{"formula": "ordered Cd0.6Hg0.4S", "sg": "I-4m2, tetragonal", "xc": "DFT-LDA", "volume [Å³/atom]": 24.4}
{"formula": "alpha-Si3N4", "xc": "r²SCAN+D3(BJ)-ATM", "volume [Å³/atom]": 10.4, "observed": "volume 10.49 Å³/atom (diffraction)"}